At the r2SCAN level, NiBe7B (#160) shows a V/N of 8.1 Å3/atom. According to r2SCAN, LaCd2 (#191) (remark: the magnetic order is undecided) has a total magnetic moment per atom of 0.00 μB/atom. At the r2SCAN level, Sr4Pt3Ge5 (#146) shows a V/N of 24.5 Å3/atom. Experiment gives PbO2 (Pbcn) a formation enthalpy of -265.95 kJ/mol (α (columbite type)). According to r2SCAN, alpha-PbO2 has an E_f of -0.96 eV atom⁻¹. According to r2SCAN+rVV10, CoTeI (P3m1) has an E_f of -0.11 eV atom⁻¹. According to r2SCAN+rVV10, As2PoTe2 (#14) has a first-step O2 uptake by mass of 7.8 %. At the r2SCAN level, NbFeGe (#62) shows a density of 8.31 g/cm³, an atomization energy per atom of 5.35 eV atom⁻¹ and a Fermi-level density of states of 0.47 per eV per atom. At the r2SCAN level, Na2BeB2O5 (Fdd2) shows a total magnetic moment per atom of 0.00 μB/atom. At the r2SCAN level, La2TiH2O4 (#139) shows a calculated band gap of 0.94 eV. At the r2SCAN level, VCoNi2 (#139) (no spin) shows a shear modulus of elasticity of 110 GPa and an elastic modulus (E) of 289 GPa. According to PBE, Cs4CoO4 (#82) has a V/N of 26.9 Å3/atom. According to r2SCAN, KTiTaO5 (#11) has a shear modulus of elasticity of 26.1 GPa and an elastic modulus (E) of 70 GPa. At the r2SCAN+rVV10 level, K2Nb3Cl9 (#12) shows a calculated direct band gap of 1.20 eV. According to r2SCAN+U, CoFe4Al3O12 (#146) has a shear modulus of elasticity of 118.2 GPa and an elastic modulus (E) of 302 GPa. At the r2SCAN level, chalcopyrite ZnGeSb2 shows a V/N of 28.4 Å3/atom. Experimentally, KHg2 (Imma) has a formation enthalpy of -20 kcal/mol, or -0.289 eV/atom (298 K). According to r2SCAN, KHg2 (#141) has an E_f of -0.26 eV atom⁻¹. At the r2SCAN level, CsMoSe2 (#65) shows a density of 5.17 g/cm³, a formation energy ΔE_cp relative to the most competing phases of 175 meV per atom and an atomization energy per atom of 3.66 eV atom⁻¹. According to r2SCAN+U, NaLiMnO3 (#12) has a density of 3.95 g/cm³ and a formation energy ΔE_cp relative to the most competing phases of 15 meV per atom. According to HSE06, TlLaF6 (#31) has a calculated band gap of 4.98 eV. As measured, YOF (R-3m) has a band gap of 7.2 eV (powder). As measured, YOF (phase not stated) has a density of 5.18 g/cm³. At the PBE0 level, tetragonal YOF shows a calculated direct band gap of 7.67 eV and a density of 5.14 g/cm³. When EuAuSb (P63/mmc) is measured, the saturation moment per atom is 2.273 μB (single crystal, in a saturating field, in the basal plane, Isothermal magnetization at 2 K). At the PBE level, EuAuSb (#194) shows a largest site-resolved magnetic moment of 6.86 μ_B, a saturation magnetization of 1.00 T, an absolute value of the spin polarization at E_F of 88 % and an energy of the lowest non-ferromagnetic order relative to the ferromagnetic state of 7 meV per magnetic atom. According to r2SCAN+rVV10, NaLiBe2As2 (#129) has a V/N of 15.7 Å3/atom. According to HSE06, La2CeAs3 (#164) has a total magnetic moment per atom of 0.17 μB/atom. At the r2SCAN level, KV3Sb5 (P6/mmm) (no spin) shows an E_f of -0.29 eV atom⁻¹.